Simulation summary

crystal  space group  case  measured  theory  remark  top zone-centre optical mode [1/cm]
cubic LiTiPdGa intermetallic  F-43m  -  -  PET-OMAD-S (machine-learned potential)  without LO-TO splitting  418
tetragonal calcium palladium nickel phosphide CaPdNiP2  I-4m2  ε_[001] = +3.6%, uniaxial  -  PET-OMat-S (machine-learned potential)  without LO-TO splitting  343
orthorhombic Zr2Co2Ag intermetallic  Immm  (001) biaxial strain, ε = -0.75%  -  PET-OMat-S (machine-learned potential)  without LO-TO splitting  269
cubic cobalt mononitride  F-43m  at a pressure of 12 GPa  -  MACE-MPA-0 (machine-learned potential)  without LO-TO splitting  333
monoclinic Y10PN  P2/m  (001) biaxial strain, ε = +2%  -  DFT (PBEsol)  without LO-TO splitting  379
tetragonal lanthanum aluminum antimonide LaAl2Sb  P4/mmm  -  -  HSE12s  without LO-TO splitting  233
cubic NbMo3 intermetallic  Fm-3m  -  -  hybrid DFT (HSE06)  without LO-TO splitting  261
trigonal ZrMoSe3Te  P3m1  at a pressure of 4 GPa  -  rVV10  without LO-TO splitting  319
wurtzite aluminum monophosphide  P6_3mc  (0001) biaxial strain, ε = +1.6%  -  DFT (PBEsol)  without LO-TO splitting  419
trigonal SiGe4C  P3m1  at a pressure of 3 GPa  -  PET-OMat-S (machine-learned potential)  without LO-TO splitting  627
orthorhombic lithium indium chloride Li2InCl3  Immm  -  -  optB86b-vdW  without LO-TO splitting  353
orthorhombic titanium trisulphide  Cmcm  (010) biaxial strain, ε = -1.5%  unstrained TiS3 (monoclinic, P21/m): highest zone-centre phonon 556 cm⁻¹ (300 K, Raman spectroscopy)  GFN1-xTB (tight binding)  doubtful: it relaxed to a cell whose proportions differ from the given one's by over 8%; without LO-TO splitting  454
orthorhombic nickel digermanide  Pnnm  -  -  PET-OMat-S (machine-learned potential)  without LO-TO splitting  265
KRbNa2S2  P4mm  -  -  SOGGA11  without LO-TO splitting  227
monoclinic Cu2MgSnS2Se2  C2  -  -  DFT (PBEsol)  without LO-TO splitting  346
cubic zirconium manganese cobalt germanide ZrMnCoGe  F-43m  +3% (001) biaxial strain, out-of-plane dimension fixed  -  DFT (r2SCAN)  without LO-TO splitting  245
tetragonal aluminum tin sulfide Al2SnS  I-42d  -  -  PET-MAD-S 1.6 (machine-learned potential)  without LO-TO splitting  368
cubic IrCd2 intermetallic  Fm-3m  keeping the IrIn2 lattice  -  N12  without LO-TO splitting  145
monoclinic ordered Bi2Te2Se0.5S0.5  P2/m  -  -  rVV10  without LO-TO splitting  168
rhombohedral barium magnesium telluride BaMgTe2  R3m  -  -  DFT (PBEsol)  without LO-TO splitting  221
monoclinic IrRhPt10 intermetallic  C2/m  (001) biaxial strain, ε = +1.5%  -  PET-MAD-S 1.6 (machine-learned potential)  without LO-TO splitting  190
tetragonal Nb2FePtSn2 intermetallic  I-42d  (100) biaxial strain, ε = -1.5%  -  PET-OMat-S (machine-learned potential)  without LO-TO splitting  272
monoclinic Ag2SiS3  Cc  at a pressure of 6 GPa  -  DFT (PBEsol)  without LO-TO splitting  601
monoclinic lutetium aluminum chloride LuAlCl6  C2  -  -  HSE06+D3  without LO-TO splitting  365